## antiperovskite Rb3OBr
HSE06 under pressure (with r2SCAN's cells and pressures) results
volume deformation potential aV of the smallest direct HSE06 gap: -1.13 eV

## NaPS3 (space group R-3)
HSE results
ΔEf: -0.37 eV per atom

## FeCoB (space group P4/mbm)
r²SCAN results
ΔEf: -0.21 eV per atom

## Li2FeTeO6 (space group P1)
r2SCAN+U results
largest atom-resolved magnetic moment: 1.83 μB
spontaneous magnetization: 0.23 T

## CsVMnAs2 (space group Cccm)
r2SCAN+rVV10 results
ΔEf: -0.65 eV per atom

## FeZrF6 (space group P-1)
r2SCAN+U results
maximum spin polarization of the current over all directions: 0.0 %
maximal altermagnetic spin-splitting energy: 0.00 eV
average AM spin splitting: 0.000 eV

## Zr5Os3 (space group P63/mcm)
r²SCAN results
total magnetic moment per atom: 0.00 μB per atom

## La4Ce3O10Te2 (space group I4/mmm)
GGA-PBE results
total magnetic moment per atom: 0.00 μB per atom

## WMoNi2Ir2 (space group Pmma)
r²SCAN results
crystallographic density Dx: 16.09 g/cm3
atomisation energy per atom: 6.35 eV per atom
Fermi-level density of states: 0.76 per eV per atom

## La6GaBr7 (space group Fm-3m)
r2SCAN+U results
B0: 34 GPa

## YbZn2As2 (space group P-3m1)
r²SCAN results
B0: 68 GPa

## VSBr (space group Pmmn)
r2SCAN+rVV10 results
ΔEf: -1.15 eV per atom

## Mg4Se3 (space group P-43m)
r2SCANh results
total magnetic moment per atom: 0.00 μB per atom

## CsFe2F6 (space group Fd-3m)
GGA-PBE results
total magnetic moment per atom: 0.00 μB per atom

## Na3Ag3W2O6F6 (space group R-3)
r2SCAN+rVV10 results
total magnetic moment per atom: 0.00 μB per atom

## LaSb2 (space group C2/m)
r²SCAN results
ΔEf: -1.03 eV per atom
measured: LaSb2 (Cmce): formation enthalpy = -276 kJ/mol (300 K, direct-reaction isoperibol calorimetry)